Computed values

We ran HSE06 hybrid DFT on trigonal YOS (No. 164) and found that its calculated direct band gap is 1.92 eV. When monoclinic CH$_3$NH$_3$SnBr$_3$ (No. 6) is calculated with HSE06 hybrid DFT, the calculated direct band gap is 1.27 eV. Experimentally, Cd2P3I (Cc) has a band gap of 1.83 eV. When monoclinic Cd$_2$P$_3$I (No. 15) is calculated with HSE06 hybrid DFT, the calculated direct band gap is 2.32 eV. When rhombohedral TlScO$_2$ (No. 166) is calculated with HSE06 hybrid DFT, the calculated direct band gap is 1.75 eV. When TlPd2S3 (R-3m) is calculated with HSE06 hybrid DFT, the calculated direct band gap is 1.67 eV. When monoclinic Zn$_2$AlSbN$_4$ (No. 7) is calculated with HSE06 hybrid DFT, the calculated direct band gap is 2.59 eV. We ran HSE06 hybrid DFT on tetragonal FeSe (iron monoselenide) (No. 129) and found that its calculated direct band gap is 1.65 eV. When brannerite-type magnesium metavanadate (No. 12) is calculated with HSE06 hybrid DFT, the calculated direct band gap is 4.16 eV. When orthorhombic Na$_2$CdTe$_2$ (No. 72) is calculated with HSE06 hybrid DFT, the calculated direct band gap is 2.23 eV. We ran r2SCAN+rVV10 on monoclinic SrSnS$_2$ (No. 6) and found that its calculated direct band gap is 0.80 eV. Experimentally, PbI2 (hexagonal, P-3m1) has a band gap of 2.32 eV (298 K). When monoclinic PbI$_2$ (plumbous iodide) (No. 12) is calculated with HSE06 hybrid DFT, the calculated direct band gap is 2.99 eV. Experiment gives Cu2SiS3 (Cc) a band gap of 2.56 eV (powder). When monoclinic Cu$_2$SiS$_3$ is calculated with HSE06 hybrid DFT, the calculated direct band gap is 2.46 eV. We ran HSE06 hybrid DFT on CsZnAs (Cmce) and found that its calculated direct band gap is 1.49 eV. As measured, PbTiO3 (P4mm) has a density of 7.94 g/cm³. When rhombohedral PbTiO$_3$ (lead(II) titanate) (No. 160) is calculated with HSE06 hybrid DFT, the calculated direct band gap is 3.65 eV, the mass per unit volume is 8.06 g/cc and the decomposition energy ΔE$_d$ (compound minus competing phases) is 26 meV/atom. When cubic K$_2$CoTlH$_6$ (No. 225) is calculated with HSE06 hybrid DFT, the calculated direct band gap is 2.58 eV. When orthorhombic Na$_3$AlP$_2$ (No. 72) is calculated with r2SCAN meta-GGA, the calculated direct band gap is 2.16 eV. We ran HSE06 hybrid DFT on trigonal SeS$_2$ (selenium disulphide) (No. 164) and found that its calculated direct band gap is 1.21 eV. When orthorhombic CdCl (cadmium monochloride) (No. 71) is calculated with HSE06 hybrid DFT, the calculated direct band gap is 3.23 eV. We ran HSE06 hybrid DFT on trigonal TlSbO$_3$ (No. 163) and found that its calculated direct band gap is 3.20 eV. We ran HSE06 hybrid DFT on HgHfF6 (I4/m) and found that its calculated direct band gap is 6.41 eV. We ran HSE06 hybrid DFT on tetragonal UOI$_4$ (No. 87) and found that its calculated direct band gap is 1.54 eV. We ran HSE06 hybrid DFT on monoclinic KNH$_2$ (potassamide) (No. 11) and found that its calculated direct band gap is 3.58 eV. When orthorhombic SeO$_2$ (selenious anhydride) (No. 40) is calculated with HSE06 hybrid DFT, the calculated direct band gap is 5.57 eV. We ran HSE06 hybrid DFT on tetragonal CaZnGeO$_4$ (No. 82) and found that its calculated direct band gap is 4.80 eV. We ran r2SCAN meta-GGA on AgSCN (R3m) and found that its calculated direct band gap is 3.01 eV. We ran HSE06 hybrid DFT on tetragonal Li$_2$CaTa$_2$O$_7$ (No. 139) and found that its calculated direct band gap is 4.19 eV. We ran HSE06 hybrid DFT on monoclinic ordered In$_{0.5}$Al$_{0.5}$S (No. 15) and found that its calculated direct band gap is 1.36 eV. When InVO4 (Cmcm) is calculated with HSE06 hybrid DFT, the calculated direct band gap is 4.70 eV. When orthorhombic RbBi$_2$F$_7$ (No. 35) is calculated with PBE0, the calculated direct band gap is 6.36 eV and the mass per unit volume is 5.65 g/cc. We ran HSE06 hybrid DFT on trigonal CaAs$_2$O$_6$ (No. 162) and found that its calculated direct band gap is 6.09 eV. When rhombohedral TlGeCl$_3$ (No. 161) is calculated with rev-vdW-DF2, the calculated direct band gap is 2.54 eV. We ran HSE06 hybrid DFT on trigonal SrCa$_2$Sb$_2$ (No. 164) and found that its calculated direct band gap is 2.42 eV.